First-principles data

C11H10O3N2S [Cm] | r²SCAN+rVV10 | density of states effective mass for electrons 14 m0 | 300 K effective density of conduction-band states N_C 1.3e+21 cm^-3 | splitting between the lowest and second-lowest conduction bands 0.11 eV | hole effective mass 7.0 m0 | m_dh* 6.3 m0 | VB effective density of states at 300 K 4e+20 cm^-3
RbFe2AuBr8 [P-1] | r²SCAN+U+rVV10 | density of states effective mass for electrons 9.0 m0 | 300 K effective density of conduction-band states N_C 6.8e+20 cm^-3 | gap to the next-higher conduction band in the same spin channel 0.00 eV | hole effective mass 9.4 m0 | m_dh* 8.7 m0 | VB effective density of states at 300 K 6.5e+20 cm^-3
Ca3BiP [C2/m] | r²SCAN+rVV10 | density of states effective mass for electrons 1.8 m0 | 300 K effective density of conduction-band states N_C 5.9e+19 cm^-3 | splitting between the lowest and second-lowest conduction bands 0.27 eV | hole effective mass 0.31 m0 | m_dh* 0.39 m0 | VB effective density of states at 300 K 6e+18 cm^-3
Li2CaNb2O7 [Imm2] | DFT (r2SCAN) | density of states effective mass for electrons 2.1 m0 | 300 K effective density of conduction-band states N_C 7.5e+19 cm^-3 | splitting between the lowest and second-lowest conduction bands 0.00 eV | hole effective mass 2.6 m0 | m_dh* 4.0 m0 | VB effective density of states at 300 K 2e+20 cm^-3
Pb2TmSbO6 [R-3] | DFT (r2SCAN) | density of states effective mass for electrons 0.91 m0 | 300 K effective density of conduction-band states N_C 2.2e+19 cm^-3 | splitting between the lowest and second-lowest conduction bands 1.19 eV | hole effective mass 1.2 m0 | m_dh* 3.2 m0 | VB effective density of states at 300 K 1.4e+20 cm^-3
PbGaF5 [C2/c] | DFT (r2SCAN) | density of states effective mass for electrons 1.1 m0 | 300 K effective density of conduction-band states N_C 2.9e+19 cm^-3 | splitting between the lowest and second-lowest conduction bands 0.52 eV | hole effective mass 4.4 m0 | m_dh* 7.0 m0 | VB effective density of states at 300 K 4.6e+20 cm^-3
Cs3RbMg2Br8 [P-3m1] | r²SCAN+rVV10 | density of states effective mass for electrons 0.38 m0 | 300 K effective density of conduction-band states N_C 6e+18 cm^-3 | splitting between the lowest and second-lowest conduction bands 1.42 eV | hole effective mass 35 m0 | m_dh* 17 m0 | VB effective density of states at 300 K 1.8e+21 cm^-3
Rb2ThS3 [C2/m] | r²SCAN+rVV10 | density of states effective mass for electrons 1.4 m0 | 300 K effective density of conduction-band states N_C 4e+19 cm^-3 | splitting between the lowest and second-lowest conduction bands 0.20 eV | hole effective mass 2.4 m0 | m_dh* 2.5 m0 | VB effective density of states at 300 K 1e+20 cm^-3
rhombohedral boron monosulfide | r²SCAN+rVV10 | density of states effective mass for electrons 2.8 m0 | 300 K effective density of conduction-band states N_C 1.2e+20 cm^-3 | splitting between the lowest and second-lowest conduction bands 0.48 eV | hole effective mass 0.60 m0 | m_dh* 0.93 m0 | VB effective density of states at 300 K 2.2e+19 cm^-3; vs expt.: hole mass 0.93 m_e (in the basal plane, 295 K, micro-ARPES)
Rb2Al2Sb2O7 [P-3m1] | DFT (r2SCAN) | density of states effective mass for electrons 1.2 m0 | 300 K effective density of conduction-band states N_C 3.4e+19 cm^-3 | splitting between the lowest and second-lowest conduction bands 1.27 eV | hole effective mass 5.1 m0 | m_dh* 11 m0 | VB effective density of states at 300 K 9.7e+20 cm^-3
C4H8Br4Si [P-421c] | r²SCAN+rVV10 | density of states effective mass for electrons 2.4 m0 | 300 K effective density of conduction-band states N_C 9.1e+19 cm^-3 | splitting between the lowest and second-lowest conduction bands 0.00 eV | hole effective mass 9.5 m0 | m_dh* 23 m0 | VB effective density of states at 300 K 2.7e+21 cm^-3
Na2BeGeO4 [P21/c] | DFT (r2SCAN) | density of states effective mass for electrons 0.45 m0 | 300 K effective density of conduction-band states N_C 7.5e+18 cm^-3 | splitting between the lowest and second-lowest conduction bands 1.65 eV | hole effective mass 9.2 m0 | m_dh* 12 m0 | VB effective density of states at 300 K 1e+21 cm^-3